Simulation summary

r2SCAN gives triclinic Ti$_{7}$MoO$_{8}$(SO$_{4}$)$_{8}$ (No. 1) a volume of 13.2 Å3/atom.

r2SCAN gives trigonal HfTa$_{3}$C$_{2}$ (No. 164) a volume of 14.4 Å3/atom.

r2SCAN gives tetragonal Tm$_{4}$HfN$_{5}$ (No. 87) a volume of 13.1 Å3/atom.

r2SCAN predicts that Be2Ge2SbP3 (C2) has a volume of 19.2 Å3/atom.

HSE06 gives tetragonal K$_{4}$TeO$_{5}$ (No. 136) a volume of 18.2 Å3/atom.

r2SCAN gives CeZn2Al2 (I4/mmm) a volume of 19.2 Å3/atom.

r²SCAN+D4 gives triclinic Pt$_{3}$ZrC$_{32}$S$_{16}$F$_{48}$ (No. 2) a volume of 14.5 Å3/atom.

r2SCAN gives Sr3Pt (Pnma) (no spin) a volume of 38.0 Å3/atom.

r²SCAN+rVV10 predicts that trigonal TlPd$_{2}$Te$_{3}$ (No. 164) has a volume of 26.2 Å3/atom.

r2SCAN predicts that TiMo2C2 (C2/c) has a volume of 11.7 Å3/atom.

r2SCAN gives orthorhombic Sr$_{3}$Pd$_{2}$Sb$_{3}$ (No. 63) a volume of 27.2 Å3/atom.

PBE0 predicts that monoclinic BaCa$_{3}$Ti$_{8}$F$_{40}$ (No. 8) has a volume of 16.5 Å3/atom.

r²SCAN+rVV10 gives monoclinic Ag$_{3}$SbTe$_{2}$S$_{2}$ (No. 5) a volume of 26.5 Å3/atom.

r2SCAN predicts that monoclinic Cu$_{2}$HfSe$_{3}$ (No. 12) has a volume of 20.8 Å3/atom.

As measured, La2Rh7 (P63/mmc) has a volume of 17.63 Å³/atom (diffraction). r2SCAN predicts that La2Rh7 (R-3m) has a volume of 17.8 Å3/atom.

HSE06 predicts that trigonal La$_{2}$SF$_{4}$ (No. 164) has a volume of 22.0 Å3/atom.

r2SCAN gives orthorhombic HfBi (No. 63) a volume of 24.6 Å3/atom.

r2SCAN predicts that tetragonal Y$_{4}$NS$_{3}$ (No. 139) has a volume of 19.7 Å3/atom.

r2SCAN predicts that cubic NbMo$_{3}$ (No. 225) has a volume of 16.1 Å3/atom.

r2SCAN gives rhombohedral Mn$_{2}$Fe$_{3}$Al$_{4}$ (No. 148) (no spin) a volume of 11.5 Å3/atom.

r2SCAN gives PbTm2S4 (#62) a volume of 23.8 Å3/atom.

r2SCAN gives Co4Ir3 (Immm) a volume of 12.5 Å3/atom.

r²SCAN+rVV10 predicts that rhombohedral La$_{2}$Mg$_{5}$Zn$_{12}$ (No. 166) has a volume of 17.9 Å3/atom.

r2SCAN predicts that orthorhombic Ca$_{2}$NbO$_{4}$Br (No. 57) has a volume of 16.9 Å3/atom.